DFT results

| Compound | Space group | Case | Functional | Remark | Result | expt. |
|---|---|---|---|---|---|---|
| In4P3Sb | R3m | - | PBE | doubtful: it includes the strain energy of another functional's geometry | ΔE_f -0.15 eV per atom | - |
| SnGe3S4 | Cmmm | - | PET-OMat-S (machine-learned potential) | - | minimum optical phonon frequency ω_min at the Γ point (imaginary modes negative) -140.3 cm⁻¹ | - |
| Sn2PbSi | R3m | - | RPBE | - | B_0 35 GPa | - |
| Ba2AlTaO6 (barium aluminum tantalate) | P4/mmm | - | GW (G0W0 from PBE) | - | calculated E_g (direct) 2.884 eV | - |
| LaLuO3 (lanthanum lutetium oxide) | P3m1 | uniaxial strain ∥ [11-20]: +1.5%, transverse dimensions constant | PBEsol | - | minimum optical phonon frequency ω_min at the Γ point (imaginary modes negative) 97.99 cm⁻¹ | - |
| Mn5Ni3Al5 | R3m | - | PBE | - | calculated k-mesh bandgap (can be wider than the actual bandgap, values under 0.1 eV given as 0) 0.00 eV | - |
| MgFeCr4O8 | Imm2 | +1.5% uniaxial strain along [100] | PBE | - | magnetization M 0.29 μ_B/atom | - |
| RbZnScN2 | P-4m2 | - | r2SCAN | - | V/N 18.9 Å³ per atom | - |
| Mn2BiCl | P4mm | - | MACE-MPA-0 (machine-learned potential) | doubtful: it includes the strain energy of another functional's geometry | ΔE_f 0.09 eV per atom | - |
| Pb2Sn2Se3Te3 | Cm | - | vdW-DF-cx | doubtful: it includes the strain energy of another functional's geometry | ΔE_f -0.24 eV per atom | - |
| WTiSe2Te2 | P3m1 | - | PBE+D3(BJ) | - | near-Fermi-level density of states (DOS, window half-width ≈ 0.2 eV) 0.384 states/eV per atom | - |
| InGaPSb | P3m1 | - | PET-OMat-S (machine-learned potential) | without LO-TO splitting | highest Γ-point phonon frequency 309 cm⁻¹ | - |
| Co15Al4 | P4/mmm | - | LAK | doubtful: it includes the strain energy of another functional's geometry | ΔE_f 0.00 eV per atom | - |
| C40 chromium disilicide | - | uniaxial [0001] strain of +2.4% | LDA | - | V/N 11.6 Å³ per atom | unstrained CrSi2 (P6422): volume = 12.02 Å³/atom (diffraction) |
| Ta3N5 (tantalum(V) nitride) | Cmcm | -3% equibiaxial strain in (001) | HSE06@PBE | - | calculated E_g (direct) 2.664 eV | - |
| ZrTiO4 (zirconium titanate) | Pmn2_1 | +1% equibiaxial strain in (001) | PBEsol | - | E_strained − E_unstrained 0.998 meV/atom; avg. in-plane stress (+ = tension) 0.939 GPa | - |
| PtS (platinum(II) sulfide) | P4_2/mmc | -0.75% equibiaxial strain in (001) | PBEsol | without LO-TO splitting | highest Γ-point phonon frequency 477 cm⁻¹ | - |
| CuInSSe | R3m | - | PBE+D3(BJ) | - | near-Fermi-level density of states (DOS, window half-width ≈ 0.2 eV) 0.461 states/eV per atom; average v_F 4.251 10⁵ m/s | - |
| alpha-BaSnP2O8 | - | uniaxial [001] strain of +0.8% | PBE | - | E_strained − E_unstrained 0.304 meV/atom; axial stress under uniaxial loading (tensile positive) 0.822 GPa | - |
| Mg2SSe | P3m1 | - | GW (G0W0 from LDA) | - | calculated bandgap energy 3.92 eV | - |
| Mn2TiO5 | Cmcm | - | PBE+U | - | ΔE_f -2.52 eV per atom | - |
| ScInN2 | P4/mmm | uniaxial strain ∥ [110]: -3%, transverse dimensions constant | SevenNet-l3i5+D3(BJ) (machine-learned potential) | - | minimum optical phonon frequency ω_min at the Γ point (imaginary modes negative) 147.0 cm⁻¹ | - |
| hexagonal gallium nitride | - | - | PET-MAD-S 1.6 (machine-learned potential) | - | Hill shear modulus 109.4 GPa; VRH-averaged elastic modulus E 275.1 GPa; C11 348.1 GPa; C12 126.2 GPa; C13 91.92 GPa; C33 381.6 GPa | shear modulus = 120 GPa (isotropic average), Young's modulus = 323 GPa (single crystal, 298 K), C11 = 390 GPa (single crystal, 300 K), C12 = 145 GPa (wurtzite), C13 = 92 GPa (wurtzite, single crystal, 303 K, resonant ultrasound spectroscopy with laser-Doppler interferometry), C33 = 390 GPa (wurtzite, 298 K) |
| Cd2STe | P6_3mc | P3m1 chemical order, 50% hetero-pairs | PBEsol | - | energy difference ΔE with respect to the P3m1 arrangement having 25% dissimilar-atom pairs 4.641 meV/atom | - |
| LiPtCu | Imma | - | SevenNet-0 (machine-learned potential) | - | B_0 110 GPa | - |
| Fe4Co3Pt | P4/mmm | on the lattice of Fe4Co3Ni | LAK | - | magnetization M 2.25 μ_B/atom | - |
| SrCaTi2O6 | P4mm | +2.4% equibiaxial strain in (001) | rigid-ion Morse (force field) | doubtful | E_strained − E_unstrained 11.03 meV/atom; avg. in-plane stress (+ = tension) 6.023 GPa | - |
| CoPt2Ni | Pmmm | - | EAM (force field) | - | minimum optical phonon frequency ω_min at the Γ point (imaginary modes negative) 72.88 cm⁻¹ | - |
| Mg2ScBiO6 | P4/mmm | - | PBE | doubtful | near-Fermi-level density of states (DOS, window half-width ≈ 0.2 eV) 0.026 states/eV per atom | - |
| RuCoIr2Si8 | P2/m | - | PET-OMat-S (machine-learned potential) | - | Hill shear modulus 46.75 GPa; VRH-averaged elastic modulus E 128.3 GPa; isotropic Poisson ratio (VRH) 0.372; longitudinal wave speed c_L in a polycrystal 5.672 km/s; polycrystalline transverse sound velocity 2.561 km/s; Debye temperature (elastic) 349.2 K | - |
| SrZnOsO4 | I4mm | - | r2SCAN | - | near-Fermi-level density of states (DOS, window half-width ≈ 0.2 eV) 0.395 states/eV per atom | - |
| Rb5MnSi2 | P6_3/mmc | - | PBE | - | ΔE_f 0.29 eV per atom | - |